## CdSb2 (I4_122), (110) in-plane biaxial strain of -1.5%
DFT-PBEsol results
mean atomic volume: 30.0 Å3/atom

## SbF3 (Ama2), at 1 GPa
PET-OMAD-S+D3(BJ) (machine-learned potential) results
mean atomic volume: 14.5 Å3/atom
experiment: SbF3 (Ama2) at ambient pressure: volume = 16.76 Å³/atom (diffraction)

## Ru3AgNi2 (P3m1)
AM05 results
E_f: 0.17 eV per atom

## GeSb2Se2Te2 (R-3m), (10-10) in-plane biaxial strain of +1%
DFT (LDA) results
mean atomic volume: 26.4 Å3/atom

## ZnHg2Pb3S6 (P3m1)
hybrid DFT (HSE06) results
mass density: 6.075 g/cm3
mean nearest-neighbour (NN) spacing: 2.590 Å
unit cell dimension a: 4.130 Å
c-axis length: 23.70 Å
mean distance between the lead site and the 4 closest atoms: 2.866 Å

## WMoO4 (Cmmm)
hybrid DFT (HSE06) results
calculated energy band gap: 0.00 eV

## SnBaRb2I6 (R3)
DFT-PBEsol results
VRH shear modulus G: 3.71 GPa
VRH Young's modulus: 10.22 GPa
elastic tensor component C11: 21.98 GPa
elastic tensor component C12: 14.92 GPa
elastic tensor component C13: 11.77 GPa
elastic tensor component C33: 13.45 GPa

## YLiS2 (I4_1/amd)
DFT (r2SCAN) results
mean atomic volume: 20.5 Å3/atom

## LaBa3 (I4/mmm)
rMS-RPBEl results
mean atomic volume: 56.9 Å3/atom

## TlNb8 (Fmmm)
SevenNet-l3i5 (machine-learned potential) results
mean atomic volume: 18.8 Å3/atom

## AlSr2AsO6 (Fm-3m)
AFQMC results
E_coh: 5.391 eV per atom

## Cd3Mg3S5Te (P3m1)
revPBE0 results
mean atomic volume: 25.9 Å3/atom

## PtIrW2 (Cmmm)
DFT (r2SCAN) results
density of states within about 0.2 eV of the Fermi energy: 0.542 states/eV per atom
direction-averaged ω_p: 6.194 eV
bulk resistivity × MFP, directional mean: 9.117 10⁻¹⁶ Ω m²

## HfNb3PtIn (P1)
DFT-PBEsol results
remark: without LO-TO splitting
highest optical phonon frequency at Γ: 229 cm^-1

## AuAg (Pmma), in the PdAu lattice
DFT-PBEsol results
min. optical phonon freq. at Γ (imag. as negative): 63.92 cm^-1

## Ni5SiP (P4/mmm)
HSEsol results
calculated energy band gap: 0.00 eV

## Sn4HgCd3S4 (Cm), +2% [001] uniaxial strain
r2SCAN-L results
density of states within about 0.4 eV of the Fermi energy: 0.212 states/eV per atom

## BiSbIn2O6 (Pmn2_1)
WC results
calculated smallest direct gap: 2.010 eV

## PdPtSe4 (P2_1/c), (001) in-plane biaxial strain of +3%
mBEEF results
calculated energy band gap: 0.00 eV

## SnZnTi6 (Pm-3)
PET-OMAD-S (machine-learned potential) results
bulk modulus B: 110 GPa

## Mo6PtAg (Pm-3)
DFT-PBEsol results
E_f: 0.11 eV per atom

## K2NiCl4 (P4/mmm), on the lattice of K2PtCl4
PBEsol+DMFT results
maximum dynamically screened moment of a d shell in the paramagnetic state: 1.835 μ_B
maximum short-time (τ = 0) d-shell moment: 1.879 μ_B

## Nb2TiYGe2 (P4mm)
DFT-PBEsol results
remark: without LO-TO splitting
highest optical phonon frequency at Γ: 282 cm^-1

## AlGa3PAs3 (Pmm2)
PET-OMAD-S (machine-learned potential) results
mean atomic volume: 22.1 Å3/atom

## Hg2SbPO4I2 (Pm)
r2SCAN+rVV10 results
E_f: -0.96 eV per atom

## ordered AgBr0.5I0.5 (P4_2cm)
MS-B86bl results
remark: doubtful: it includes the strain energy of another functional's geometry
E_f: -0.19 eV per atom

## ZnCaGe (P4/nmm)
PET-OMAD-S (machine-learned potential) results
bulk modulus B: 58 GPa

## Rh4Cr (I4/m), -1% [100] uniaxial strain
rev-vdW-DF2 results
density of states within about 0.2 eV of the Fermi energy: 1.129 states/eV per atom
spin polarization near E_F: 17.31 %
highest spin moment of any atom: 1.879 μ_B

## AlInSTe (Pm), (001) in-plane biaxial strain of +0.5%
DFT-PBEsol results
mean atomic volume: 25.7 Å3/atom

## Al2InBP4 (Amm2)
GFN1-xTB (tight binding) results
mean atomic volume: 20.2 Å3/atom

## SnNbHfC (P-3m1)
DFT (r2SCAN) results
phonon contribution to the basal-plane electrical resistivity at 300 K: 14.72 μΩ-cm
phonon-limited resistivity along the c axis at 300 K: 66.90 μΩ-cm
λ: 0.414
electronic MFP λ_e (T = 300 K): 8.579 nm

## Cd3Mg3Se5Te (P3m1), -1.6% [0001] uniaxial strain
vdW-DF2 results
mean atomic volume: 30.9 Å3/atom